## monoclinic As5 In8 P3 (space group Pm), Pm configuration, 42% heteroatomic pairs
SevenNet-0 (machine-learned potential) results
heat of formation: -0.22 eV per atom

## Zr2HfO6 (space group Immm)
PBEsol results
cell length a: 3.572 Å
unit-cell edge length b: 5.052 Å
c-axis length: 10.71 Å
density ρ: 7.848 g/cm³
average nearest-neighbor distance ⟨dNN⟩: 2.180 Å

## MgCu2-type SrAl2 (space group Fd-3m)
PBEsol results
VRH Poisson's ratio: 0.193
isotropic aggregate VP: 5.545 km s⁻¹
polycrystalline transverse sound velocity: 3.419 km s⁻¹
Debye temperature from elastic wave velocities: 394.9 K

## rhombohedral As2 Pb1 Si1 (space group R3m), under biaxial strain of -0.75% in the (0001) plane
MACE-MPA-0+D3(BJ) (machine-learned potential) results
remark: without LO-TO splitting
highest Γ-point phonon frequency: 373 cm^-1

## rhombohedral Au3 K3 Sb2 (space group R-3m), -0.75% [0001] uniaxial strain
PBE results
avg. transverse strain εT: 0.269 %

## trigonal Ga2 Se1 Te1 (space group P-3m1), +2% biaxial strain in (0001), no Poisson relaxation
MACE-MPA-0+D3(BJ) (machine-learned potential) results
ΔE vs. the undeformed cell: 6.011 meV/atom
half-trace of the in-plane stress tensor (compression negative): 1.705 GPa

## trigonal Ga2 In1 Sb3 (space group P3m1), at 1.5 GPa
r²SCAN results
mean atomic volume: 30.1 A^3/atom

## monoclinic Co1 Ge2 Ni3 Si2 (space group Pm)
MACE-MPA-0 (machine-learned potential) results
G_Hill: 71.59 GPa
E_Hill: 186.2 GPa
VRH Poisson's ratio: 0.300
isotropic aggregate VP: 5.933 km s⁻¹
polycrystalline transverse sound velocity: 3.171 km s⁻¹
Debye temperature from elastic wave velocities: 451.7 K

## Pt1 S2 Se2 V1, 2D form, lattice fixed to that of SnPtS2Se2
HSE06 results
net magnetic moment μ: 0.17 μB per atom

## trigonal Mg1 S3 Zn2 (space group P3m1)
SevenNet-l3i5 (machine-learned potential) results
heat of formation: -1.01 eV per atom

## trigonal C6 Si5 Sn1 (space group P3m1)
PBEsol results
hole effective mass mh* harmonically averaged over directions: 0.609 m_0
G_Hill: 157.5 GPa
E_Hill: 374.8 GPa
elastic tensor component C11: 428.7 GPa
elastic tensor component C12: 105.6 GPa

## tetragonal O2 Sn1 Zn1 (space group P4mm)
PBE+D3(BJ)+U results
remark: without LO-TO splitting
highest Γ-point phonon frequency: 529 cm^-1

## Mn6Pt5Co (space group Pmmm)
PET-OMat-S (machine-learned potential) results
frequency of the lowest Γ-point optical mode (negative values denote imaginary frequencies): 65.40 cm^-1

## tetragonal Ce1 O6 Sn1 Sr2 (space group P4/mmm), at 9 GPa
PET-OMat-S+D3(BJ) (machine-learned potential) results
mean atomic volume: 14.4 A^3/atom

## hexagonal Co6 Ge6 Zr1 (space group P6/mmm)
PBEsol results
mean atomic volume: 12.8 A^3/atom
measured: volume 13.32 Å³/atom (diffraction)

## perovskite strontium molybdenum trioxide (space group Pm-3m)
PBEsol+U results
mean atomic volume: 12.5 A^3/atom